crystal	space group	system	experiment	theory	result
Ba2NiF6	P-3m1	-	-	DFT-PBE	V/N 14.9 Å^3/atom
sodium praseodymium manganese arsenide (Na2PrMn2As3)	I4/mmm	-	-	DFT (r2SCAN)	crystal density 4.78 g cm⁻³; formation energy ΔE_cp relative to the most competing phases 90 meV per atom; total density of states (TDOS) at E_F 0.01 per eV per atom
copper fluoride (CuF2)	Pbcn	-	CuF2 (monoclinic distorted rutile, P21/c): ordered moment = 0.75 μB (for Cu, neutron powder diffraction)	r2SCAN+D4	largest atom-resolved magnetic moment 0.74 μB; volume magnetization μ_0M 0.00 T; ferromagnetic stabilization energy relative to the lowest competing magnetic order -26 meV per magnetic atom
vanadium beryllium germanide (V2Be3Ge)	P6_3/mmc	-	-	DFT (r2SCAN)	V/N 10.5 Å^3/atom
potassium gadolinium zinc sulfide (KGdZnS3)	Cmcm	-	-	DFT-PBE	largest atom-resolved magnetic moment 6.87 μB; volume magnetization μ_0M 0.00 T; ferromagnetic stabilization energy relative to the lowest competing magnetic order -5 meV per magnetic atom
MnVF6	R-3	-	-	DFT (r2SCAN)	largest atom-resolved magnetic moment 4.03 μB; volume magnetization μ_0M 0.68 T; ferromagnetic stabilization energy relative to the lowest competing magnetic order 11 meV per magnetic atom
AuAlSiTe4	C2	-	-	r2SCAN+rVV10	V/N 31.3 Å^3/atom
Sr-Pb compound Sr2Pb	Pnma	-	volume = 38.47 Å³/atom (diffraction)	DFT-PBE	V/N 39.8 Å^3/atom
blossite (Cu2V2O7)	-	-	volume = 12.71 Å³/atom (diffraction)	DFT (r2SCAN)	V/N 12.8 Å^3/atom
Y4AsP2	I4/mmm	-	-	DFT (r2SCAN)	V/N 25.8 Å^3/atom
LiBO2	P2_12_12_1	gap: HSE06, wavelength: 193, thickness: 500	-	r2SCAN with independent particles and HSE06's gap	polarization anisotropy of the absorption onset 0.25 eV; α(193 nm) 0.00 per μm; high-frequency dielectric constant ε_∞ in the independent-particle approximation 2.68; V_d 108.0
barium titanium iron hydride (BaTiFeH6)	P-6m2	-	-	DFT (r2SCAN)	formation energy -0.36 eV atom⁻¹